{"compound": "MoN", "space_group": "P6₃/mmc", "system": "+1.6% biaxial strain in the (0001) plane", "method": "DFT (r2SCAN)", "volume per atom [Å³/atom]": 10.2, "lab value": "unstrained MoN (P63mc): volume 10.01 Å³/atom (diffraction)"}
{"compound": "Sn₂AlTaO₆", "space_group": "P4/mmm", "method": "DFT (PBEsol)", "volume per atom [Å³/atom]": 12.0}
{"compound": "K₃Cd₂Cl₇", "space_group": "I4/mmm", "system": "-1.5% biaxial strain in the (100) plane", "method": "DFT (PBE)", "volume per atom [Å³/atom]": 29.6}
{"compound": "CaGeSi", "space_group": "R3m", "method": "PET-OMAD-S (machine-learned potential)", "volume per atom [Å³/atom]": 22.6}
{"compound": "YBi2O4Cl", "space_group": "P4/mmm", "system": "+0.75% uniaxial strain along [001]", "method": "revTPSS", "volume per atom [Å³/atom]": 16.7, "lab value": "unstrained YBi2O4Cl (P4/mmm): volume 16.46 Å³/atom (diffraction)"}
{"compound": "CuPt", "space_group": "P4/mmm", "method": "vdW-DF2", "volume per atom [Å³/atom]": 15.4}
{"compound": "α-Sr", "method": "r2SCAN+D4", "volume per atom [Å³/atom]": 56.2, "lab value": "volume 56.32 Å³/atom (diffraction)"}
{"compound": "A15 Nb₃Pt", "system": "+1% biaxial strain in the (001) plane", "method": "DFT (r2SCAN)", "volume per atom [Å³/atom]": 17.5, "lab value": "unstrained Nb3Pt (Pm-3n): volume 17.13 Å³/atom (diffraction)"}
{"compound": "β-PbF₂", "system": "+3% biaxial strain in the (111) plane", "method": "LAK", "volume per atom [Å³/atom]": 18.2, "lab value": "unstrained PbF2 (Fm-3m): volume 17.46 Å³/atom (diffraction)"}
{"compound": "Ni2Cu", "space_group": "Fm-3m", "system": "at 20 GPa", "method": "DFT (PBEsol)", "volume per atom [Å³/atom]": 11.5}
{"compound": "Hf₃Ti₂N₅", "space_group": "R-3m", "system": "+1% uniaxial strain along [0001]", "method": "PET-OMat-S (machine-learned potential)", "volume per atom [Å³/atom]": 11.0}
{"compound": "Tl₄Ga₄SSe₇", "space_group": "Pm", "system": "+3% biaxial strain in the (001) plane", "method": "vdW-DF-C09", "volume per atom [Å³/atom]": 28.4}
{"compound": "Y2Mg3Zn5", "space_group": "Amm2", "method": "optB88-vdW", "volume per atom [Å³/atom]": 20.1}
{"compound": "bct Sn", "space_group": "I4/mmm", "system": "-2.4% uniaxial strain along [100]", "method": "GFN1-xTB (tight binding)", "volume per atom [Å³/atom]": 19.9, "lab value": "unstrained Sn (I4/mmm): volume 29.51 Å³/atom (diffraction)"}
{"compound": "Ta3Al5", "space_group": "Pmmm", "method": "PET-OMAD-S (machine-learned potential)", "volume per atom [Å³/atom]": 16.0}
{"compound": "CdHgZnS₃", "space_group": "P3m1", "system": "-1.2% biaxial strain in the (0001) plane", "method": "SevenNet-0 (machine-learned potential)", "volume per atom [Å³/atom]": 24.1}